First-principles data

## 2H-SiGe(11-20) surface, 5.9-Å-thick slab passivated with hydrogen
HSE06@PBE results
valence band maximum below the vacuum level: 5.45 eV

## anhydrite (anhydrous calcium sulfate) (Cmcm, No. 63), (100) surface, 10.5-Å-thick slab
HSE06@PBE results
calculated band gap E<sub>g</sub>: 7.47 eV

## L11 CuNi
LDA (VWN) results
remark: doubtful
net spin moment: 0.00 μB per atom

## A15 V3Si (Pm-3n), neutral Si-on-V antisite, 32-atom cell
PBE results
electronic density of states near the Fermi level (within about 0.4 eV): 0.986 states/eV per atom

## orthorhombic ditantalum pentoxide(110) surface (Cmmm, No. 65), 7.4-Å-thick slab
PBEsol results
valence band maximum below the vacuum level: 6.66 eV

## zinc-blende tin monocarbide(110) surface, 7.1-Å-thick slab passivated with hydrogen
PBE0@PBE results
EA: 1.79 eV

## wurtzite GaSb (P63mc), (11-20) surface, 10.8 Å film
PBEsol results
calculated min. direct gap: 1.026 eV
experiment: GaSb (P63mc): band gap 0.84 eV (nanostructure, monochromated valence EELS onset)

## orthorhombic Al<sub>2</sub>Cd (Immm, No. 71)
LDA results
electronic density of states near the Fermi level (within about 0.2 eV): 0.406 states/eV per atom
Fermi velocity averaged over the Fermi surface: 12.56 10⁵ m/s

## hexagonal Tl<sub>3</sub>Br<sub>2</sub>I (P-6m2, No. 187), neutral thallium vacancy (next to 3 Br and 3 I), calculated in a cell of 24 atoms
SCAN results
remark: doubtful: the moment doesn't fit the electron count, so bands are partly filled on this k-mesh
net spin magnetization integrated over the cell: 0.667 μ_B
largest on-site spin moment: 0.069 μ_B

## trigonal Sn<sub>3</sub>C<sub>2</sub>Ge (P3m1, No. 156)
r2SCAN results
electronic density of states near the Fermi level (within about 0.2 eV): 0.244 states/eV per atom

## tetragonal NiCoFe<sub>2</sub> (P4/mmm, No. 123)
EAM (force field) results
B<sub>0</sub>: 140 GPa

## monoclinic Hg<sub>3</sub>Cd<sub>3</sub>STe<sub>5</sub> (Cm, No. 8), bismuth-for-mercury substitution (site 1 of 3), 1/9 substitution
SevenNet-l3i5 (machine-learned potential) results
substitution energy: 0.18 eV